Computed values

Compound	Space group	System	Theory	Result	experiment
clausthalite (PbSe)	-	under 2 GPa pressure	B3PW91	calculated VBM–CBM gap 1.10 eV	PbSe (Fm-3m) at ambient pressure: band gap 0.27 eV (approximate)
ZnAl2O4 spinel	Fd-3m	-	GGA-PBEsol	mean atomic volume 9.5 Å^3/atom	volume 9.46 Å³/atom (diffraction)
InAlPBi	P3m1	-	revTPSS	mean atomic volume 28.1 Å^3/atom	-
C6H6ClN	P2_1/m	-	r2SCANh	calculated VBM–CBM gap 4.73 eV	-
Pb3Se5Sn2	I4/mmm	+1% (001) biaxial strain, out-of-plane dimension fixed	r²SCAN	E_strain 2.339 meV per atom; half-trace of the in-plane stress tensor (compression negative) 1.331 GPa	-
GaGdPd	P-62m	-	MACE-MPA-0 (machine-learned potential)	bulk modulus B0 84 GPa	-
Se8SiV4	F-43m	-	r²SCAN	E_form -0.85 eV per atom	-
3R-AlCuO2	-	-	mBJ	calculated VBM–CBM gap 2.16 eV	-